BiLi₃Te₄ [I4/mmm] by r2SCAN → unit-cell parameter a 6.058 angstrom, unit cell dimension c 11.90 angstrom, ρ_calc 5.630 g/cm3, mean nearest-neighbor separation 2.947 angstrom
PbSSe₃Zn₃ [Pmm2], +1% uniaxial deformation along [010] by HSE06 → unit-cell parameter a 4.055 angstrom, b lattice parameter 8.942 angstrom, unit cell dimension c 5.653 angstrom, ρ_calc 5.446 g/cm3, mean nearest-neighbor separation 2.505 angstrom, minimum first-shell coordination distance d_min of Zn 2.402 angstrom
BiCuSr [P4/nmm] by PBEsol → unit-cell parameter a 4.697 angstrom, unit cell dimension c 7.162 angstrom, ρ_calc 7.569 g/cm3, mean nearest-neighbor separation 2.925 angstrom
HfTaW2C4 [C2/m], +1.6% biaxial strain in the (001) plane by r2SCAN → unit-cell parameter a 10.57 angstrom, b lattice parameter 3.189 angstrom, unit cell dimension c 5.442 angstrom, ρ_calc 14.23 g/cm3, mean nearest-neighbor separation 2.193 angstrom, minimum first-shell coordination distance d_min of W 2.149 angstrom
Ag₃Ni₁₂Sn [P4/mmm] by PBEsol → unit-cell parameter a 3.648 angstrom, unit cell dimension c 14.47 angstrom, ρ_calc 9.888 g/cm3, mean nearest-neighbor separation 2.564 angstrom
AgLiP₂Sr₂ [P6̄m2] by r2SCAN → unit-cell parameter a 4.391 angstrom, unit cell dimension c 8.199 angstrom, ρ_calc 4.269 g/cm3, mean nearest-neighbor separation 2.773 angstrom
GeIn₂N₄Zn [I4̄2m] by PBEsol → unit-cell parameter a 4.757 angstrom, unit cell dimension c 9.381 angstrom, ρ_calc 6.629 g/cm3, mean nearest-neighbor separation 1.968 angstrom
Hf₅Se₄ [I4/m] by r2SCAN → unit-cell parameter a 10.41 angstrom, unit cell dimension c 3.516 angstrom, ρ_calc 10.53 g/cm3, mean nearest-neighbor separation 2.754 angstrom
As₂CdK₄ [R3̄m] by HSE06 → unit-cell parameter a 5.821 angstrom, unit cell dimension c 27.95 angstrom, ρ_calc 2.543 g/cm3, mean nearest-neighbor separation 3.003 angstrom [observed: a = 5.797, c = 27.724 Å (diffraction structure determination)]
Cl [Cmce], P = 1.5 GPa by HSE06+D3 → unit-cell parameter a 6.209 angstrom, b lattice parameter 4.142 angstrom, unit cell dimension c 8.097 angstrom, ρ_calc 2.262 g/cm3, mean nearest-neighbor separation 1.970 angstrom, minimum first-shell coordination distance d_min of Cl 1.970 angstrom [observed: Cl (Cmce): a = 6.18, b = 4.417, c = 8.171 Å (55 K, diffraction, on the paper's own axes); Cl2 (solid, Cmce) at ambient pressure: density = 2.1 g/cm³ (solid)]
stannite Cu2CdGeSe4 [I-42m], +1% biaxial strain in the (001) plane by r2SCAN → unit-cell parameter a 5.835 angstrom, unit cell dimension c 10.94 angstrom, ρ_calc 5.602 g/cm3, mean nearest-neighbor separation 2.445 angstrom, minimum first-shell coordination distance d_min of Ge 2.410 angstrom, longest Ge–X distance (X = first-shell neighbor) 2.410 angstrom [observed: unstrained Cu2CdGeSe4 (tetragonal stannite, I-42m): a = 5.748, c = 11.053 Å (diffraction); unstrained Cu2CdGeSe4 (α, stannite type, I-42m): density = 5.45 g/cm³]
AuCa₂IO₂ [R3̄m], biaxially strained by -0.75% in the (101̄0) plane by r2SCAN → unit-cell parameter a 3.894 angstrom, unit cell dimension c 29.52 angstrom, ρ_calc 5.642 g/cm3, mean nearest-neighbor separation 2.318 angstrom, minimum first-shell coordination distance d_min of O 2.013 angstrom, longest O–X distance (X = first-shell neighbor) 2.013 angstrom